K2MnV2O7 (space group P-421m), (102) surface | r2SCAN+U | surface energy 0.42 J/m²
Ta4WRu (space group Cmmm) | DFT (r2SCAN) | formation energy -0.28 eV per atom
MgV$_{2}$N$_{3}$ (space group R$\bar{3}$m, rhombohedral), double counting: following, bands: r2scan, kelvin: 600, wavelength: 5000 | r2SCAN+DMFT at 600 K with no U on the anions, paramagnetic, from the conductivity under 0.5 eV | plasma energy of the conductivity under 0.5 eV by DMFT 2.67 eV
GaSi2Se (space group P-3m1) | r2SCAN+rVV10 | formation energy -0.34 eV per atom
SrPb$_{4}$Se$_{5}$(110) (space group I4/m, tetragonal) | r2SCAN+rVV10 | surface energy 0.46 J/m²
ScTiNbB$_{6}$ (space group P$\bar{6}$m2, hexagonal) | DFT (r2SCAN) | density 5.05 g/cm³ | energy above competing phases 25 meV/atom | cohesive energy 6.80 eV/atom | states at Fermi level 0.11 per eV per atom
Li$_{2}$PtSi$_{3}$(10$\bar{1}$2) (space group P6$_{3}$/mmc, hexagonal) | DFT (r2SCAN) | work function 4.05 eV
RbNbO$_{3}$ (space group P4mm, tetragonal) | DFT (r2SCAN) | hydrostatic piezoelectric coefficient 21.2 pC/N | least principal strain coefficient in a field along the polar axis -6.2 pC/N | largest piezoelectric shear coefficient 39.4 pC/N | largest coupling of a shear thickness vibration 12.7 %
wolframite-type GaTaO4 (space group P2/c) | r2SCAN with the gap of HSE06, with independent particles | film's extinction coefficient k at 193 nm 0.68 | film's refractive index n at 193 nm 3.03
Ga3Te2Se (space group Cmcm) | hybrid DFT (HSE06) | calculated least direct gap 1.64 eV [measured: Ga3Te2Se (alloy, C2/m): band gap = 1.78 eV (nanostructure, room-temperature photoluminescence)]
Ni$_{3}$Pt$_{7}$(310) (space group C2/m, monoclinic) | DFT (r2SCAN) | surface energy 1.83 J/m²
La$_{2}$BiTe$_{3}$ (space group P$\bar{4}$m2, tetragonal) | r2SCAN+rVV10 | volume 32.2 Å³ per atom
Sc$_{3}$SnB (space group Pm$\bar{3}$m, cubic) | DFT (r2SCAN) | net magnetic moment 0.00 μB per atom
DyCu2Si2 (space group P-3m1) | DFT (r2SCAN) | formation energy -0.28 eV per atom
FeGaF6 (space group R-3, no. 148) | r2SCAN+U | net magnetic moment 0.00 μB per atom
TiPd5Hg2 (space group P4/mmm) | DFT (r2SCAN) | volume 16.1 Å³ per atom
Cu2Ta2Nb2O11 (space group C2/c) | r2SCAN+U | volume 12.3 Å³ per atom
AgAsTeO6 (space group P-31c) | DFT (r2SCAN) | volume 12.9 Å³ per atom
TbCo3B2 (space group P6/mmm) | r2SCAN+rVV10 | volume 10.7 Å³ per atom [measured: volume = 11.07 Å³/atom (diffraction)]
Sr$_{3}$CaB$_{8}$O$_{16}$ (space group Pba2, orthorhombic) | DFT (r2SCAN) | static dielectric constant 6.7
Ti$_{3}$Mo$_{5}$Rh$_{2}$(105) (space group P4/mmm, tetragonal) | DFT (r2SCAN) | surface energy 2.57 J/m²
Fe4AlSi3 (space group Im-3m), neutral Fe vacancy | r2SCAN with the RPA's correction | energy of a vacancy of Fe with the RPA's correction 1.30 eV
Li$_{2}$MgSc$_{4}$Ge$_{2}$Si$_{6}$O$_{24}$ (space group P$\bar{1}$, triclinic) | DFT (r2SCAN) | volume 11.9 Å³ per atom
CaAl2Si2-type BaMg$_{2}$As$_{2}$ (space group P$\bar{3}$m1, trigonal) | DFT (r2SCAN) | volume 27.0 Å³ per atom